Ti4Ni4In2BiSb in #82, -0.5% isotropic strain within the (001) plane; r2SCAN meta-GGA; average volume per atom 17.3 Å^3/atom
Cu2In in #139; r2SCAN meta-GGA; average volume per atom 14.7 Å^3/atom
BaPd2Pt2Ag in #44; HSE06 hybrid DFT; average volume per atom 19.5 Å^3/atom
SiS2 in #33; DFT (PBEsol); average volume per atom 21.5 Å^3/atom; vs experiment: SiS2 (I-42d): volume = 21.34 Å³/atom (diffraction)
In4PAsSb2 in P-4m2; rSCAN; average volume per atom 30.8 Å^3/atom
NaSnH in P21/m; DFT (PBEsol); average volume per atom 20.9 Å^3/atom
Sc3InO in #221; PET-OMat-S (machine-learned potential); average volume per atom 17.7 Å^3/atom
ScGe2SbSe5 in Cm; r2SCAN meta-GGA; average volume per atom 25.4 Å^3/atom
RbNaMg2P2 in #99; SG4; average volume per atom 24.6 Å^3/atom
Zr2VMo3N6 in #149; optB86b-vdW; average volume per atom 10.5 Å^3/atom
2H-AlP; PET-MAD-S 1.6 (machine-learned potential); average volume per atom 20.6 Å^3/atom
MgCd2S3 in P-3m1, -1.5% biaxial strain in the (0001) plane; r2SCAN meta-GGA; average volume per atom 19.1 Å^3/atom
NaLiH4O2BrI in Pm; MACE-MPA-0 (machine-learned potential); average volume per atom 16.7 Å^3/atom
L12 CrNi3, +2% uniaxial deformation along [001]; r2SCAN meta-GGA; average volume per atom 11.0 Å^3/atom
Mg2CdHgSe4 in #6, +0.5% isotropic strain within the (100) plane; MACE-MPA-0 (machine-learned potential); average volume per atom 30.4 Å^3/atom
Zr2TiOs3 in #164; PET-OMAD-S (machine-learned potential); average volume per atom 16.3 Å^3/atom
tetragonal perovskite SrRuO3 in #140; r2SCAN meta-GGA; average volume per atom 12.1 Å^3/atom; vs experiment: SrRuO3 (Pnma): volume = 12.08 Å³/atom (diffraction)
W2Mo2Ge3Si5 in #99; HSE06 hybrid DFT; average volume per atom 13.9 Å^3/atom
CuAl2-type CuIn2; DFT (PBEsol); average volume per atom 19.1 Å^3/atom
Hf5Zn in #189; HSE06 hybrid DFT; average volume per atom 21.5 Å^3/atom
SnS2 in #72; r2SCAN+D3(BJ); average volume per atom 29.2 Å^3/atom
NbMoCu2Al4 in #115; HSE06 hybrid DFT; average volume per atom 14.7 Å^3/atom
CsRb3Sr2Ca2As4 in #42, under 1.5 GPa pressure; PET-OMat-S (machine-learned potential); average volume per atom 36.1 Å^3/atom
Sr2CaPbTe4 in #10; MACE-MPA-0 (machine-learned potential); average volume per atom 36.1 Å^3/atom